ordered Ga₀.₇₅Al₀.₂₅P in Amm2, (001) plane strained biaxially by -0.75%; GFN1-xTB (tight binding); volume 22 Å³ per atom
Sn₂PtTe₆ in P3̄m1; PBE+D3(BJ); volume 28 Å³ per atom
ordered Hf₀.₅Zr₀.₅O₂ in R3̄m; PBE0@PBE; theoretical band gap 6.2 eV
Hg2SSe in R-3m; LAK; density of states within about 0.2 eV of the Fermi level 0.449 states/eV per atom; mean Fermi velocity 4.657 10⁵ m/s
Ba4Zr2SnPbO12 in I4/mmm, +3.38% shear strain between [110] and [001]; HSEsol; theoretical smallest direct gap 2.640 eV
ordered Mo₀.₅W₀.₅S₂, sheet, uniaxial ΔL/L_0 = +4.5% along the in-plane direction orthogonal to a shortest lattice vector; GFN1-xTB (tight binding); theoretical smallest direct gap 1.502 eV
ordered Cs₀.₅Na₀.₅PbI₃ in P4/mmm; DFT-LDA; mean electron effective mass 0.15 electron masses
NaCuH₂S₂ in Pccm; DFT (PBE) (remark: doubtful); hole mass (harmonic mean over directions) 1.538 m_e
CsMnGeO₄ in Pna2₁; PBE+U; net magnetic moment 0.6 μB per atom
BaSrZrSnO₆ in Pmmm; r2SCAN meta-GGA; mean electron effective mass 0.40 electron masses
HfTiZr2O8 in I-42m, +1.5% biaxial strain in the (001) plane; B3LYP; theoretical band gap 5.3 eV
TaNb₂PO₁₀ in P4̄; PET-OMat-S+D3(BJ) (machine-learned potential); shear modulus (Hill average) 44.85 GPa; Young's modulus (Hill average) 102.9 GPa; elastic constant C11 145.1 GPa; elastic constant C12 -13.56 GPa; elastic constant C13 22.09 GPa; elastic constant C33 88.50 GPa
ordered Mg₀.₆₂₅Zn₀.₃₇₅Se in R3m; r2SCAN meta-GGA (remark: doubtful: it includes the strain energy of another functional's geometry); formation energy -1.1 eV per atom
SrCeO3 in P3m1, +1.6% biaxial strain in the (0001) plane; B3LYP; theoretical smallest direct gap 3.657 eV
AlB2-type magnesium diboride; DFT-LDA; bulk modulus 161 GPa [measured: bulk modulus = 151 GPa]
WSeS (tungsten sulfoselenide) in P3̄m1, under uniaxial strain of +2.4% in the [11̄00] direction; PET-OMat-S+D3(BJ) (machine-learned potential); energy relative to the unstrained cell 6.411 meV/atom; uniaxial stress, positive in tension 4.529 GPa
SnSi3 in P-4m2; GW (G₀W₀@PBE); theoretical band gap 0.6 eV
Ag₂ZnNiF₇ in Imma; PBE+U; theoretical gap between filled and empty bands at the mesh's k-points, which can be wider than the band gap (0 if under 0.1 eV) 0.00 eV
WC-type niobium nitride, under uniaxial strain of +2% in the [0001] direction; PET-MAD-S 1.6 (machine-learned potential); volume 11 Å³ per atom [measured: unstrained NbN (P-6m2): volume = 10.44 Å³/atom (diffraction)]
CdSnO₃ (cadmium metastannate) in Cm; r2SCAN meta-GGA; shortest distance from Sn to another atom 1.983 Å
WZ aluminum arsenide, cell parameters taken from GaAs; DFT (PBEsol); shear modulus (Hill average) 38.00 GPa; Young's modulus (Hill average) 97.62 GPa; elastic constant C11 131.9 GPa; elastic constant C12 53.89 GPa; elastic constant C13 39.21 GPa [measured: unstrained AlAs (F-43m): shear modulus = 42.4 GPa, Young's modulus = 116 GPa]
LaCrO2S in P4/mmm; PET-OMat-S (machine-learned potential) (remark: not the ground state); volume 15 Å³ per atom
VSiCSn in P3m1; MS2; theoretical band gap 0.0 eV
Hg₂NaAlAs₂ in Ibam; DFT (PBE); density 6.499 g/cm³; mean distance to the nearest neighbour 2.689 Å; lattice constant a 7.552 Å; lattice constant b 11.51 Å; lattice constant c 7.066 Å; mean distance from the Hg site to its 14 nearest neighbours 3.592 Å